First-principles data

GaTe (R-3m), on the lattice of GaSe
functional: DFT (LDA)
density of states within about 0.2 eV of the Fermi level: 0.032 states/eV per atom

La₂Ag₂O₅ (No. 12), -1.5% isotropic strain within the (100) plane
functional: MS0
density of states within about 0.2 eV of the Fermi level: 0.263 states/eV per atom

NiCo (No. 221)
functional: GW (G0W0@PBEsol)
density of states within about 0.2 eV of the Fermi level: 2.086 states/eV per atom
spin polarisation near the Fermi level: -82.21 %

BaCrF₆ (No. 166), external pressure of 12 GPa
functional: DFT (LDA)
density of states within about 0.2 eV of the Fermi level: 0.833 states/eV per atom
spin polarisation near the Fermi level: 100 %
largest spin moment on one atom: 1.753 μB

WNbMo₆ (No. 38)
functional: DFT (r2SCAN)
density of states within about 0.2 eV of the Fermi level: 0.532 states/eV per atom

Ta₂NbAsP₂ (No. 38)
functional: DFT (PBEsol)
density of states within about 0.2 eV of the Fermi level: 0.165 states/eV per atom
shear modulus (Hill average): 124.5 GPa
Young's modulus (Hill average): 309.5 GPa
Drude plasma energy (mean over directions): 2.010 eV
resistivity times mean free path, ρλ (mean over directions): 52.65 10⁻¹⁶ Ω m²
Poisson's ratio (Hill average): 0.243

CMo₂ (No. 164), under biaxial strain of +1.5% in the (101̄0) plane, other dimensions fixed
functional: DFT (PBEsol)
density of states within about 0.2 eV of the Fermi level: 0.500 states/eV per atom
mean Fermi velocity: 6.103 10⁵ m/s
energy relative to the unstrained cell: 11.45 meV/atom
mean in-plane stress, positive in tension: 9.609 GPa

Gd₃GaC (No. 221)
functional: hybrid DFT (HSE06)
density of states within about 0.2 eV of the Fermi level: 0.268 states/eV per atom
spin polarisation near the Fermi level: -26.84 %
largest spin moment on one atom: 7.023 μB

SrCo₂B₂N (No. 139), external pressure of 5 GPa
functional: hybrid DFT (HSE06)
density of states within about 0.2 eV of the Fermi level: 0.220 states/eV per atom

RhCu₂Al₂ (No. 8), in the AgCu₂Al₂ lattice
functional: r2SCAN+rVV10+SOC
density of states within about 0.2 eV of the Fermi level: 0.336 states/eV per atom

IrRh3 (Pmmm)
functional: hybrid DFT (HSE06)
density of states within about 0.2 eV of the Fermi level: 0.876 states/eV per atom
mean Fermi velocity: 5.862 10⁵ m/s

Mg₂PtZn₃ (No. 166)
functional: hybrid DFT (HSE06)
density of states within about 0.2 eV of the Fermi level: 0.227 states/eV per atom

ZrPd₂ (No. 139)
functional: DFT (r2SCAN)
density of states within about 0.2 eV of the Fermi level: 0.567 states/eV per atom
mean Fermi velocity: 3.932 10⁵ m/s

Ti₃TaC (No. 221)
functional: LDA (VWN)+SOC
density of states within about 0.2 eV of the Fermi level: 1.001 states/eV per atom

B20 MnSi (P213)
functional: AM05
density of states within about 0.2 eV of the Fermi level: 0.734 states/eV per atom
spin polarisation near the Fermi level: -39.20 %
largest spin moment on one atom: 1.023 μB
lab value: ordered moment = 0.4 μB (cubic B20, for Mn, 0 K)

nickel monosilicide (No. 12)
functional: SCAN
density of states within about 0.2 eV of the Fermi level: 0.380 states/eV per atom
mean Fermi velocity: 8.130 10⁵ m/s

Ta₂GeC (No. 194)
functional: DFT (PBEsol)
density of states within about 0.2 eV of the Fermi level: 0.308 states/eV per atom
shear modulus (Hill average): 110.5 GPa
Young's modulus (Hill average): 285.1 GPa
elastic constant C11: 325.4 GPa
elastic constant C12: 153.4 GPa
elastic constant C13: 189.5 GPa

ZrNi2In (Fm-3m), on the lattice of TiNi2In
functional: DFT (r2SCAN)
density of states within about 0.2 eV of the Fermi level: 0.723 states/eV per atom
mean Fermi velocity: 3.614 10⁵ m/s
largest spin moment on one atom: 0.000 μB

Ta₂NbSi₂C₅ (No. 156)
functional: DFT (LDA)
density of states within about 0.2 eV of the Fermi level: 0.418 states/eV per atom

MgIr₂Al₃ (No. 123)
functional: DFT (r2SCAN)
density of states within about 0.2 eV of the Fermi level: 0.273 states/eV per atom
Drude plasma energy (mean over directions): 5.432 eV
Drude plasma energy (in the basal plane): 4.987 eV
Drude plasma energy (along c): 6.228 eV
resistivity times mean free path, ρλ (mean over directions): 13.95 10⁻¹⁶ Ω m²
resistivity times mean free path, ρλ (in the basal plane): 15.82 10⁻¹⁶ Ω m²

In₂Te (No. 63)
functional: HISS+SOC
density of states within about 0.2 eV of the Fermi level: 0.280 states/eV per atom

TiPt₄Al (No. 65), under biaxial strain of +3% in the (001) plane, other dimensions fixed
functional: MVS
density of states within about 0.2 eV of the Fermi level: 0.448 states/eV per atom

Rh3CuIn4 (P4/mmm)
functional: DFT (PBEsol)
density of states within about 0.2 eV of the Fermi level: 0.402 states/eV per atom
shear modulus (Hill average): 50.15 GPa
Young's modulus (Hill average): 135.6 GPa
elastic constant C11: 189.7 GPa
elastic constant C12: 137.9 GPa
elastic constant C13: 132.1 GPa

ordered WGe₀.₅Si₁.₅ (No. 38)
functional: DFT (r2SCAN)
density of states within about 0.2 eV of the Fermi level: 0.082 states/eV per atom
Drude plasma energy (mean over directions): 2.646 eV
resistivity times mean free path, ρλ (mean over directions): 53.09 10⁻¹⁶ Ω m²

1T-vanadium ditelluride (No. 164), shear strain of +2.25% between the [11̄00] and [112̄0] directions
functional: DFT (r2SCAN)
density of states within about 0.2 eV of the Fermi level: 0.510 states/eV per atom
mean Fermi velocity: 3.161 10⁵ m/s
spin polarisation near the Fermi level: 59.95 %
largest spin moment on one atom: 1.637 μB

PtNi₂Al₃ (No. 123)
functional: DFT (PBEsol)
density of states within about 0.2 eV of the Fermi level: 0.387 states/eV per atom

Ba₂IrZnN (No. 123), under uniaxial strain of -2% in the [110] direction
functional: DFT (r2SCAN)
density of states within about 0.2 eV of the Fermi level: 0.435 states/eV per atom
energy relative to the unstrained cell: 1.157 meV/atom
uniaxial stress, positive in tension: -0.725 GPa

Mo2N (I41/amd)
functional: DFT (PBEsol)
density of states within about 0.2 eV of the Fermi level: 0.687 states/eV per atom

NiAu2CuSn2 (Immm), at 8 GPa
functional: rev-vdW-DF2
density of states within about 0.2 eV of the Fermi level: 0.396 states/eV per atom

IrRh₂Zn (No. 119)
functional: DFT (r2SCAN)
density of states within about 0.2 eV of the Fermi level: 0.656 states/eV per atom
mean Fermi velocity: 3.763 10⁵ m/s
Drude plasma energy (mean over directions): 4.709 eV
Drude plasma energy (in the basal plane): 5.231 eV
Drude plasma energy (along c): 3.436 eV
resistivity times mean free path, ρλ (mean over directions): 10.50 10⁻¹⁶ Ω m²

CsCl-type ruthenium aluminide, -0.75% isotropic strain within the (110) plane
functional: DFT (PBEsol)
density of states within about 0.2 eV of the Fermi level: 0.767 states/eV per atom
mean Fermi velocity: 5.726 10⁵ m/s
energy relative to the unstrained cell: 1.994 meV/atom
mean in-plane stress, positive in tension: -3.327 GPa

Cu₃AsSe₄ (No. 215), external pressure of 1.5 GPa
functional: DFT (LDA)
density of states within about 0.2 eV of the Fermi level: 0.383 states/eV per atom